Computed values

| crystal | symmetry | system | expt. | theory | result |
|---|---|---|---|---|---|
| GaInY | P$\bar{6}$2m, no. 189 | - | - | DFT-r2SCAN | unit cell dimension a 7.441 angstrom; cell length c 4.300 angstrom; density 6.607 g/cm³; mean nearest-neighbour (NN) spacing 2.845 angstrom; mean bond length at the Y site for 11-fold coordination 3.238 angstrom |
| AgCs$_{2}$F$_{6}$Tl | Fm$\bar{3}$m, no. 225 | - | - | DFT-r2SCAN | unit cell dimension a 9.155 angstrom |
| AlGa$_{4}$Rh | I4/mcm, no. 140 | Fe atom occupying an Al lattice site, x_Fe = 12.5% | - | DFT-r2SCAN | unit cell dimension a 6.353 angstrom; cell length c 9.717 angstrom; mean distance between the dopant and its 2 nearest neighbours 2.521 angstrom; relative variation of the volume per atom -0.533 % |
| N$_{2}$PSnZr$_{4}$ | P$\bar{6}$m2, no. 187 | - | - | DFT-r2SCAN | unit cell dimension a 3.374 angstrom; cell length c 13.22 angstrom |
| Ge$_{2}$Hf$_{2}$Ni | C2/m, no. 12 | - | - | DFT-r2SCAN | unit cell dimension a 9.780 angstrom; cell parameter along the b axis 3.920 angstrom; cell length c 9.601 angstrom; density 11.40 g/cm³; mean nearest-neighbour (NN) spacing 2.483 angstrom; conventional unit cell angle β 117.4 deg |
| BaBr$_{3}$Rb | Pmmn, no. 59 | - | - | DFT-HSE06 | unit cell dimension a 4.982 angstrom; cell parameter along the b axis 7.956 angstrom; cell length c 10.42 angstrom |
| Ir$_{2}$Si$_{3}$Ti$_{3}$ | Cmcm, no. 63 | - | - | DFT-r2SCAN | unit cell dimension a 3.819 angstrom; cell parameter along the b axis 10.03 angstrom; cell length c 12.38 angstrom |
| Ni2FeTaO6 | R3 | - | - | DFT-r2SCAN | unit cell dimension a 5.063 angstrom; cell length c 13.99 angstrom |
| Cd$_{2}$Pb$_{2}$S$_{3}$Se | R$\bar{3}$m, no. 166 | Te atom occupying a Se lattice site, substitution level 1/4 | - | DFT-r2SCAN | unit cell dimension a 4.076 angstrom; cell length c 40.34 angstrom; mean distance between the dopant and its 6 nearest neighbours 3.124 angstrom; relative variation of the volume per atom 1.198 % |
| NbS$_{4}$Te$_{4}$W$_{3}$ | Pm, no. 6 | - | - | r2SCAN+rVV10 | unit cell dimension a 5.864 angstrom; cell parameter along the b axis 3.393 angstrom; cell length c 13.55 angstrom |
| Pt$_{2}$SSe$_{3}$ | Cm, no. 8 | - | - | r2SCAN+D3(BJ) | unit cell dimension a 12.25 angstrom; cell parameter along the b axis 3.681 angstrom; cell length c 12.31 angstrom; density 8.889 g/cm³; mean nearest-neighbour (NN) spacing 2.463 angstrom; conventional unit cell angle β 117.5 deg |
| La$_{3}$NTe$_{3}$ | C2/m, no. 12 | - | - | DFT-HSE06 | unit cell dimension a 8.809 angstrom; cell parameter along the b axis 13.11 angstrom; cell length c 7.897 angstrom; conventional unit cell angle β 102.9 deg |
| Mg$_{3}$S$_{2}$Te$_{4}$Zn$_{3}$ | P1, no. 1 | - | - | DFT-HSE06 | unit cell dimension a 4.274 angstrom; cell parameter along the b axis 8.607 angstrom; cell length c 9.520 angstrom |
| PTeY$_{2}$ | P6$_{3}$/mmc, no. 194 | Sc atom occupying an Y lattice site, substitution level 1/16 | - | DFT-PBEsol | unit cell dimension a 4.041 angstrom; cell length c 13.99 angstrom; mean distance between the dopant and its 6 nearest neighbours 2.861 angstrom; relative variation of the volume per atom -0.930 % |
| stibnite S$_{3}$Sb$_{2}$ | - | - | a = 11.305, b = 3.836, c = 11.223 Å (225 K, diffraction, on the paper's own axes) | r2SCAN+D3(BJ) | unit cell dimension a 11.46 angstrom; cell parameter along the b axis 3.835 angstrom; cell length c 11.20 angstrom |
| C$_{5}$Nb$_{4}$Ta | R$\bar{3}$m, no. 166 | - | - | DFT-r2SCAN | unit cell dimension a 3.166 angstrom; cell length c 38.78 angstrom |